First-principles data

Compound  Space group  System  Functional  Remark  Calculated direct gap E_g^dir [eV]  measured
ThO2  Fm-3m  on the r2SCAN structure  CAM-B3LYP  -  9.47  band gap = 5.75 eV
NaBa2Cu3S5  C2/m  on the r2SCAN structure  GLLB-SC  -  2.03  -
Tm2ZnS4  Pnma  on the r2SCAN structure  LC-ωPBE  4f levels left out  8.28  band gap = 3.6 eV (olivine type)
YAG (YAG)  Ia3̄d  -  LDA  -  4.46  band gap = 8.0 eV
defect chalcopyrite mercury gallium selenide  -  -  BEEF-vdW  -  0.88  smallest direct gap = 1.95 eV (thiogallate, 300 K, optical)
monoclinic Na₂CdGe₂Se₆  Cc  structure from r2SCAN with the rVV10 vdW correction  B3LYP  it relaxed far from the starting structure  2.72  -
cubic BaSrTi₂O₆ (BST50)  Fm3̄m  using the r²SCAN-relaxed structure  LC-ωPBE  -  8.52  BaSrTi2O6 (alloy, Pm-3m): smallest direct gap = 3.96 eV (film, optical transmittance)
cubic BeTe (beryllium telluride)  F4̄3m  using the r²SCAN-relaxed structure  G0W0@r2SCAN  -  5.04  smallest direct gap = 4.2 eV
Rb2ZrF6  P-3m1  -  optB88-vdW  -  6.88  -
GdFeO3-type barium zirconium sulfide  -  -  rVV10  -  1.09  band gap = 1.94 eV (powder)
CrF3  R-3c  -  B3LYP  -  5.16  -
rhombohedral Be₂SiO₄ (beryllium silicate)  R3̄  -  optB88-vdW  -  5.92  band gap = 8.5 eV (single crystal, 300 K, estimate from VUV reflection and luminescence excitation spectra)
monoclinic Tl₂Hg₃Se₄  C2/c  -  SCAN  -  1.64  optical gap = 1.57 eV (at an unstated temperature)
monoclinic Tl₂Te₃ (dithallium tritelluride)  Cc  structure from r2SCAN with the rVV10 vdW correction  r2SCANh  -  1.27  Tl2Te3 (C2/c): band gap = 0.7 eV (single crystal, conductivity and Hall effect)
tetragonal Na₃WO₄Cl  P4/nmm  using the r²SCAN-relaxed structure  G0W0@HSE06  -  8.04  -
CaFe2O4-type strontium indate  -  using the r²SCAN-relaxed structure  G0W0@r2SCAN  -  3.92  band gap = 3.67 eV (orthorhombic, powder, diffuse reflectance)